DFT results

When a (010) slab of intermetallic Pd5Ag [Cmmm] (film thickness 5.9 Å) is calculated with HSE06 (remark: doubtful), the electronic density of states near the Fermi level (within about 0.2 eV) is 0.718 states/eV per atom. We ran rVV10 on a neutral sulfur-on-selenium antisite defect (site 5 of 5) in TaSn2SSe5 [P3m1] (supercell size: 36 atoms) and found that its electronic density of states near the Fermi level (within about 0.4 eV) is 0.296 states/eV per atom. In experiments on SiS2 (I-42d), the volume is 21.34 Å³/atom (diffraction). When CdI2-type SiS2 is calculated with r²SCAN+rVV10, the V/N is 18.3 Å³ per atom. We ran EAM (force field) on the (101) surface of Ag4Cu3 [I4/mmm] (8.4 Å film) and found that its specific surface energy is 1.31 J m⁻². When Sc3CoCu2 [Cmmm] is calculated with MACE-MPA-0 (machine-learned potential), the bulk modulus K is 92 GPa. Measurements on PtS (tetragonal, B17, P42/mmc) find a band gap of 0.64 eV (polycrystal, thermal gap, p-type). We ran r²SCAN on PtS (platinum sulfide) [P42/m] and found that its computed maximum bandgap in the neighbourhood of the Fermi energy is 0.463 eV and its computed occupied-unoccupied gap is 0.463 eV. We ran r²SCAN on a 2D slab of Al2TeSe and found that its ionization potential is 5.47 eV. When a bromine dopant on an iron site in LiLa2FeO6 (lithium lanthanum iron oxide) [R-3] (1 in every 4 substituted) is calculated with PBEsol+SOC (remark: not the ground state), the total spin magnetic moment of the cell is 8.978 μ_B, the maximum spin magnetic moment on a single atom is 2.285 μ_B and the maximum magnitude of the site-projected orbital moment is 0.002 μ_B.